First-principles data

Re₂Pr₃O₉ in P-1 by DFT-HSE06 → static relative permittivity 24.4
columbite-type Nb₂MgO₆ by DFT-HSE06 → static relative permittivity 21.7 [experiment: static permittivity 21 (ceramic, 298 K)]
TaAlO₄ in Pbcn by DFT-r2SCAN → static relative permittivity 33.2
SnZrO₃ in R-3 by HSE06+D3 → static relative permittivity 15.8
SnBaO₃ in C2/c by DFT-r2SCAN → static relative permittivity 9.7 [experiment: SnBaO3 (perovskite, Pm-3m): static permittivity 20 (ceramic)]
MoZnO₄ in P-1 by DFT-r2SCAN → static relative permittivity 8.5 [experiment: static permittivity 8.67 (ceramic, microwave frequency)]
brookite TiO₂ in Pbca by DFT-HSE06 → static relative permittivity 60.7 [experiment: static permittivity 80 (brookite, natural mineral sample)]
PbHfB₂O₆ in R-3 by DFT-r2SCAN → static relative permittivity 21.4
hexagonal La₂O₃ by DFT-r2SCAN → static relative permittivity 26.1 [experiment: static permittivity 30 (approximate value)]
beta-TiAl₂O₅ by DFT-HSE06 → static relative permittivity 14.5
orthorhombic perovskite ZrCaO₃ by DFT-r2SCAN → static relative permittivity 37.6 [experiment: static permittivity 28 (perovskite, ceramic)]
Sr4Cu2O7 in P21/c by DFT-r2SCAN → static relative permittivity 14.6
claudetite (As2O3) in P21/c by r2SCAN+rVV10 → static relative permittivity 7.3 [experiment: As2O3 (senarmontite type, Fd-3m): static permittivity 3.3]
Ga₄La₂Ba₆O₁₅ in Cc by DFT-r2SCAN → static relative permittivity 27.5
ZnBa₂O₃ in C2/c by DFT-r2SCAN → static relative permittivity 18.7
Y₂SiO₅ in C2/c by DFT-HSE06 → static relative permittivity 9.3 [experiment: Y2SiO5 (monoclinic, C2/c): static permittivity 10.39 (single crystal, along b, 296 K, multi-mode whispering gallery microwave resonator)]
La₂Si₃O₉ in P6₃/m by DFT-r2SCAN → static relative permittivity 9.1
SrSnO3 in P63/mmc by DFT-r2SCAN → static relative permittivity 10.7 [experiment: SrSnO3 (Pnma): static permittivity 12 (ceramic)]
calcite-type InBO3 in R-3c by DFT-HSE06 → static relative permittivity 9.4
zircon-type HfSiO₄ by DFT-HSE06 → static relative permittivity 11.3 [experiment: static permittivity 9.71 (powder, LCR meter at 1 MHz)]
orthorhombic ScGdO₃ by r2SCAN, with HSE06's ε∞ → static relative permittivity 25.8 [experiment: static permittivity 21 (orthorhombic perovskite, single crystal, 298 K)]
Zn₃Te₂Se in Cc by r2SCAN+rVV10 → static relative permittivity 10.1
TeSO4 in Cc by DFT-r2SCAN → static relative permittivity 16.5
Ca4LuO(BO3)3 in Cm by DFT-r2SCAN → static relative permittivity 10.3
VMg₂BiO₆ in Cmcm by DFT-HSE06 → static relative permittivity 11.9
barylite-1O (Be₂BaSi₂O₇) by DFT-r2SCAN → static relative permittivity 9.2
La₄B₆O₁₅ in C2/c by DFT-r2SCAN → static relative permittivity 14.4
SnHf₃O₈ in P2 by DFT-r2SCAN → static relative permittivity 18.6 [experiment: SnHf3O8 (alloy, Pbcn): static permittivity 13 (dielectric measurement)]
Lu2MoO6 in C2/c by DFT-HSE06 → static relative permittivity 17.9
MoLaO₄ in C2/c by r2SCAN+U, with HSE06's ε∞ → static relative permittivity 23.6
Ga₂Zn₂O₅ in R3m by DFT-r2SCAN → static relative permittivity 12.4
ordered MgTe₀.₇₅S₀.₂₅ in Pmm2 by r2SCAN+rVV10 → static relative permittivity 7.2